Computed values

r²SCAN+D3(BJ) gives C6H8N2Se2 (space group P21/c) an atomic volume of 11.5 Å3/atom.
Experimentally, TiS2 (C2/m) has a volume of 39.12 Å³/atom (diffraction). r²SCAN+D3(BJ) predicts that titanium disulfide (TiS2) (space group P42/nmc) has an atomic volume of 24.1 Å3/atom.